Experiment gives Al2LiPd (Fm-3m) a volume of 13.81 Å³/atom (diffraction).
Task: estimate the PET-OMat-S (machine-learned potential) result for Al₂LiPd (Fm3̄m, #225).
Answer: average volume per atom 14.2 Å³ per atom